Computed values

(001)-oriented orthorhombic Zr$_{2}$Co$_{2}$Ga$_{3}$Al$_{7}$ surface (Pma2), slab: large
functional: DFT-r2SCAN
DFT-r2SCAN adsorption energy of atomic hydrogen: -0.15 eV
DFT-r2SCAN adsorption energy of atomic nitrogen: -1.15 eV
E$_{ads}$(H) − E$_{ads}$(N) (r2SCAN): 0.99 eV

rhombohedral Lu$_{6}$MgPt$_{7}$ (R$\bar{3}$)
functional: MS2
computed E$_{gap}$: 0.0 eV

tetragonal Ti$_{2}$GeO$_{6}$ (I4/m)
functional: DFT-HSE06
computed smallest valence-to-conduction band separation at the same k-point: 4.05 eV

orthorhombic OsW$_{23}$N$_{48}$ (C222)
functional: r²SCANh
remark: the magnetic order is undecided
total magnetic moment per atom: 0.0 μB per atom

hexagonal KSnP (P6$_{3}$mc)
functional: DFT-HSE06
computed E$_{gap}$: 1.5 eV

orthorhombic iron sesquioxide (Cmcm)
functional: DFT-r2SCAN
G-modulus: 28 GPa
E: 74 GPa
expt.: Fe2O3 (hematite, R-3c): shear modulus = 91 GPa (298 K), Young's modulus = 275 GPa

hexagonal Be$_{2}$SeS (P6$_{3}$mc)
functional: DFT-HSE06
computed smallest valence-to-conduction band separation at the same k-point: 5.24 eV
E$_{hull}$ (compound itself excluded from the hull): 21 meV per atom

Au2GaAl3 (Pn-3m), (111) surface
functional: DFT-r2SCAN
electron work function: 4.3 eV

orthorhombic BaSc$_{8}$Sn$_{2}$Te$_{8}$ (Cmcm)
functional: DFT-r2SCAN
G-modulus: 31 GPa
E: 77 GPa

orthorhombic RbTaI$_{2}$Br$_{4}$ (Ama2)
functional: r²SCAN+rVV10
theoretical density: 4.53 g/cc
E$_{hull}$ (compound itself excluded from the hull): 33 meV per atom
atomisation energy per atom: 3.36 eV per atom

half-Heusler MnPdTe, compare: mixture
functional: BEEF-vdW against the same mixture relaxed again
ΔE vs. competing-phase mixture (BEEF-vdW): 95 meV per atom

orthorhombic Cr$_{7}$C$_{5}$ (Pnma)
functional: DFT-PBEsol
compression modulus: 341 GPa

MoSeCl (P-1)
functional: r²SCAN+rVV10
G-modulus: 22 GPa
E: 57 GPa

trigonal SrLa$_{2}$Al$_{3}$O$_{9}$ (P$\bar{3}$m1)
functional: DFT-r2SCAN
theoretical density: 6.01 g/cc
E$_{hull}$ (compound itself excluded from the hull): 25 meV per atom
atomisation energy per atom: 6.43 eV per atom
density of states at the Fermi energy: 0.36 per eV per atom

trigonal Co$_{4}$Mn$_{9}$O$_{26}$ (P3c1)
functional: r²SCAN+U+rVV10
total magnetic moment per atom: 0.7 μB per atom

rhombohedral CsHf$_{2}$Zr$_{2}$N$_{5}$ (R$\bar{3}$m), without spin polarization
functional: r²SCAN+rVV10
theoretical density: 8.90 g/cc
atomisation energy per atom: 6.74 eV per atom
density of states at the Fermi energy: 0.188 per eV per atom

(100)-oriented tetragonal AlTiTaO$_{6}$ surface (P4$_{2}$nm)
functional: DFT-r2SCAN
γ$_{surf}$: 1.2 J/m^2

cubic Lu$_{2}$ZnSe$_{4}$ (Fd$\bar{3}$m)
functional: DFT-r2SCAN
enthalpy of formation: -1.7 eV per atom

monoclinic Bi$_{2}$Cr$_{5}$O$_{18}$ (C2)
functional: r²SCAN+rVV10
theoretical density: 4.28 g/cc
E$_{hull}$ (compound itself excluded from the hull): 50 meV per atom
atomisation energy per atom: 4.64 eV per atom

hexagonal W$_{3}$MoS$_{8}$ (P$\bar{6}$m2)
functional: r²SCAN+rVV10
compression modulus: 60 GPa

cubic Y$_{4}$Ge$_{3}$ (I$\bar{4}$3d)
functional: DFT-r2SCAN
G-modulus: 46 GPa
E: 114 GPa

orthorhombic Li$_{2}$CuPO$_{4}$ (Pmn2$_{1}$)
functional: DFT-r2SCAN
G-modulus: 42 GPa
E: 108 GPa

Th3ZrNi4Sn4 (P-43m)
functional: DFT-HSE06
computed E$_{gap}$: 0.3 eV

Be3Ga4AlSi3BN12 (Pc)
functional: DFT-HSE06
computed electronic band gap E$_{g}$ with SOC included: 5.63 eV
theoretical density: 4.51 g/cc
E$_{hull}$ (compound itself excluded from the hull): 73 meV per atom

(010)-oriented orthorhombic Cs$_{2}$Li$_{2}$CuGaSe$_{4}$ surface (C222)
functional: DFT-r2SCAN
ionisation energy: 1.9 eV

trigonal La$_{6}$GaTe$_{5}$ (P$\bar{3}$m1)
functional: r²SCAN+D4
G-modulus: 26 GPa
E: 67 GPa

LiMnPO4 (Cmcm)
functional: r²SCAN+U
largest atomic magnetic moment: 4.25 Bohr magnetons
μ_0M_s: 0.00 T
energy of the lowest non-ferromagnetic order relative to the ferromagnetic state: -15 meV per magnetic atom
expt.: LiMnPO4 (Pnma): ordered moment = 4.29 μB (for Mn)

CsHf4Zr2N7 (R-3m)
functional: DFT-r2SCAN
enthalpy of formation: -1.7 eV per atom

Hf2Si3S (Cmcm)
functional: DFT-r2SCAN
theoretical density: 7.96 g/cc
E$_{hull}$ (compound itself excluded from the hull): 16 meV per atom
atomisation energy per atom: 5.85 eV per atom
density of states at the Fermi energy: 0.18 per eV per atom

La4GeN3 (P21/m), (101) surface
functional: RPBE
N adsorption energy (RPBE): -0.47 eV

Cu2HgSnTe4 (Pc, #7), non-spin-polarized
functional: r²SCAN+rVV10
cell volume per atom: 30 Å^3/atom

Zr3InC2 (P63/mmc)
functional: DFT-r2SCAN
cell volume per atom: 17 Å^3/atom